Simulation summary

We ran GGA-PBEsol on HfFeCoSi (P4$_{2}$22, No. 93) and found that its volume is 13 Å3/atom.
We ran GGA-PBEsol on MnCo$_{2}$InN (P4/mmm, No. 123) (-1.6% axial strain in the [001] direction) and found that its volume is 11 Å3/atom.
When ilmenite-type MgGeO$_{3}$ (-1% axial strain in the [0001] direction) is calculated with r²SCAN, the volume is 10 Å3/atom. In experiments on unstrained MgGeO3 (R-3), the volume is 9.67 Å³/atom (diffraction).
When Ru$_{2}$AgCu$_{3}$ (Amm2, No. 38) (+3% axial strain in the [001] direction) is calculated with AM05, the volume is 13 Å3/atom.
When HfZrB4 (P6/mmm) (-2% biaxial strain in the (10-10) plane) is calculated with r2SCAN+D3(BJ)-ATM, the volume is 10 Å3/atom.
When Ba2NbMoO6 (Fm-3m) (at 5 GPa) is calculated with MACE-MPA-0 (machine-learned potential) (remark: not the ground state), the volume is 14 Å3/atom.
We ran rMS-RPBEl on ReZrSe$_{4}$ (Cmmm, No. 65) and found that its volume is 24 Å3/atom.
When Ca$_{4}$HgSn$_{2}$ (R-3m, No. 166) is calculated with GGA-PBEsol, the volume is 30 Å3/atom.
We ran GGA-PBEsol on PtIn$_{2}$GeO$_{6}$ (R3, No. 146) (+1.2% axial strain in the [0001] direction) and found that its volume is 12 Å3/atom.
We ran GGA-PBEsol on Fe2 Si2 U1 (I4/mmm) (+0.75% biaxial strain in the (001) plane) and found that its volume is 14 Å3/atom.
When BaZrTi$_{2}$O$_{7}$ (C2, No. 5) is calculated with SevenNet-0 (machine-learned potential), the volume is 16 Å3/atom.
When MgHg$_{2}$Be$_{2}$S$_{5}$ (I-4m2, No. 119) is calculated with HSE, the volume is 20 Å3/atom.
We ran HSE on CaYCu$_{2}$Sn$_{2}$ (P-3m1, No. 164) and found that its volume is 23 Å3/atom.
We ran GGA-PBEsol on Co$_{6}$Al (R-3, No. 148) (at p = 6 GPa) and found that its volume is 11 Å3/atom.
When MnInF$_{6}$ (R-3m, No. 166) is calculated with HISS, the volume is 12 Å3/atom.
We ran PET-OMat-S+D3(BJ) (machine-learned potential) on ZrTiSe$_{2}$H$_{2}$Br$_{2}$ (R3m, No. 160) (-1.5% biaxial strain parallel to (0001)) and found that its volume is 17 Å3/atom.
When AuVS$_{2}$ (R-3m, No. 166) (at p = 20 GPa) is calculated with WC, the volume is 14 Å3/atom. Experimentally, AuVS2 (P63/mmc) at ambient pressure has a volume of 16.49 Å³/atom (diffraction).
We ran DFT-LDA on B2 IrAl (+0.75% biaxial strain parallel to (111)) and found that its volume is 13 Å3/atom.
We ran r²SCAN on Zr2MnIr2NiAl2 (Fmm2) and found that its volume is 15 Å3/atom.
We ran PET-OMat-S (machine-learned potential) on BaTiP$_{2}$ (R-3m, No. 166) and found that its volume is 23 Å3/atom.
We ran GGA-PBEsol on MnCo$_{3}$Pt$_{2}$Ni$_{2}$ (P-4m2, No. 115) (at p = 12 GPa) and found that its volume is 11 Å3/atom.
When Cr$_{2}$Al$_{9}$ (P2$_{1}$/c, No. 14) is calculated with r²SCAN, the volume is 15 Å3/atom.
We ran r²SCAN on Nb$_{2}$O$_{5}$ (Pnma, No. 62) and found that its volume is 14 Å3/atom. Experiment gives Nb2O5 (C2/c) a volume of 11.91 Å³/atom (diffraction).
We ran LDA+SOC on PdSe$_{2}$ (Pa-3, No. 205) (+2% axial strain in the [010] direction) and found that its volume is 19 Å3/atom. When unstrained PdSe2 (Pbca) is measured, the volume is 21.20 Å³/atom (diffraction).
We ran PET-OMat-S (machine-learned potential) on Cd$_{2}$ZnS$_{2}$Te (P3m1, No. 156) (+0.75% axial strain in the [1-100] direction) and found that its volume is 27 Å3/atom.
When As$_{4}$Se$_{2}$S$_{3}$ (C2/c, No. 15) (-3.6% axial strain in the [100] direction) is calculated with PET-MAD-S 1.6+D3(BJ) (machine-learned potential), the volume is 25 Å3/atom.
We ran rVV10 on C$_{18}$H$_{12}$N$_{2}$O$_{2}$ (C2, No. 5) (at p = 2 GPa) and found that its volume is 9 Å3/atom.
We ran GGA-PBEsol on Ti$_{5}$In$_{11}$ (P4mm, No. 99) and found that its volume is 20 Å3/atom.
We ran SevenNet-0 (machine-learned potential) on Fe6Pt5Ni (Immm) (+2% biaxial strain in the (100) plane) and found that its volume is 14 Å3/atom.
When Ta3NbO10 (Cm) (at 4 GPa) is calculated with vdW-DF, the volume is 14 Å3/atom.
When Cs$_{2}$TlAlCl$_{6}$ (Fm-3m, No. 225) is calculated with PET-OMAD-S+D3(BJ) (machine-learned potential), the volume is 29 Å3/atom.
We ran PET-OMat-S+D3(BJ) (machine-learned potential) on C$_{28}$H$_{20}$N$_{2}$O$_{4}$ (C2/c, No. 15) and found that its volume is 9 Å3/atom. When it is measured, the volume is 9.51 Å³/atom (123 K, diffraction).